DFT results

[PBEsol+DMFT] O6V2Zn (C2), +1.5% equibiaxial strain in (100): calculated band gap = 2.89 eV [measured: unstrained O6V2Zn (C2/m): band gap = 2.09 eV (powder, diffuse reflectance)]
[HSE06 hybrid DFT] Au2HPS4 (P1): volume = 27.9 Å³ per atom
[HSE03] BiBr6CsLi2 (R-3), -0.5% equibiaxial strain in (10-10): calculated smallest direct gap = 4.095 eV
[r2SCAN+SOC] Nb5W2 (R-3m): calculated band gap = 0.00 eV
[AM05] Mo3TaTi (I4mm): density of states within about 0.2 eV of the Fermi level = 0.832 states/eV per atom
[BEEF-vdW] ordered Mg0.5Cd0.5Se (I-42d): calculated band gap = 1.53 eV
[r2SCAN meta-GGA] AsBa2BiLi2 (P-6m2) (remark: doubtful: two programs disagree under PBEsol): mean lattice thermal conductivity at 300 K = 1.683 W/(m K), lattice thermal conductivity across the c axis at 300 K = 1.885 W/(m K), mean lattice thermal conductivity at 300 K with a single isotope of each element = 1.714 W/(m K)
[DFT-LDA] InGaSb2 (R3m): density of states within about 0.2 eV of the Fermi level = 0.043 states/eV per atom
[MACE-MPA-0 (machine-learned potential)] Cu2MgO3 (Pmmn): volume = 10.4 Å³ per atom [measured: volume = 9.94 Å³/atom (diffraction)]
[r2SCAN meta-GGA] AuCaZn3 (I4mm): resistivity times mean free path, ρλ (along c) = 13.95 10⁻¹⁶ Ω m²
[PBEsol+D3] BiNaSr (F-43m): formation energy = -0.72 eV per atom
[vdW-DF2] ZnPb3S2Se2 (Pmm2): calculated band gap = 0.18 eV
[PET-MAD-S 1.6 (machine-learned potential)] AgNaTe (F-43m): volume = 27.1 Å³ per atom
[DFT (PBEsol)] ordered Mg0.8Zn0.2O (R-3m), +1.6% equibiaxial strain in (0001) (remark: without LO-TO splitting): highest zone-center phonon frequency = 646 cm⁻¹
[PBEsol+SOC] NbSc4Si4V3 (I-42m): net magnetic moment = 0.02 μB per atom
[HSE06 hybrid DFT] MgTi2Sn (P4/mmm): density of states within about 0.2 eV of the Fermi level = 0.612 states/eV per atom, mean Fermi velocity = 4.269 10⁵ m/s